Computed values

At the PBEsol level, tetragonal potassium scandium hafnium oxide (KScHf2O6) (space group I-42m) (remark: doubtful) shows a mean electron effective mass of 4.25 m_e.

At the PBEsol level, orthorhombic barium strontium tin oxide (Ba2SrSn3O9) (space group Cmmm) shows a mean electron effective mass of 0.17 m_e.

According to PBEsol, monoclinic Cd4S2SeTe (space group Cm) (-1% (001) biaxial strain) has a mean electron effective mass of 0.07 m_e.

At the PBEsol level, Rb2MgC2O6 (space group R-3m) shows a mean electron effective mass of 1.22 m_e.

At the PBE level, PbPdF4 (space group I4/mcm) shows a mean electron effective mass of 1.17 m_e.

At the PBEsol level, Cd3SnSe3Te (space group P3m1) shows a mean electron effective mass of 0.11 m_e.

At the GLLB-SC level, a sheet of Mo2SeS3 shows a mean electron effective mass of 0.50 m_e.

According to RPBE, a 2D sheet of ordered In0.5Ga0.5S (+1% in-plane biaxial strain) has a mean electron effective mass of 0.23 m_e.

According to PBEsol, β-Ge3N4 (space group P63/m) (+1.2% (0001) biaxial strain) has a mean electron effective mass of 0.23 m_e.

According to PBEsol, tetragonal ordered Hf0.6Zr0.4O2 (space group I4/mmm) has a mean electron effective mass of 0.92 m_e.

According to PBEsol, rhombohedral mercury gallium aluminum oxide (HgGaAlO4) (space group R3m) has a mean electron effective mass of 0.18 m_e.

According to PBE+D3, rhombohedral LiSbS2 (space group R-3m) has a mean electron effective mass of 0.28 m_e.

According to PBE, tetragonal HfGeO4 (space group P-421m) has a mean electron effective mass of 0.43 m_e.

At the AM05 level, rhombohedral indium gallium zinc oxide (InGaZnO4) (space group R3m) shows a mean electron effective mass of 0.19 m_e. As measured, InGaZnO4 (R-3m) has an electron mass of 0.2 m_e (Seebeck coefficient against carrier density).

According to PBE, orthorhombic SnCsClI2 (space group Pmmm) has a mean electron effective mass of 0.78 m_e.

At the PBE level, rhombohedral Al3InP2As2 (space group R3m) (-2.25% (0001) biaxial strain) shows a mean electron effective mass of 0.33 m_e.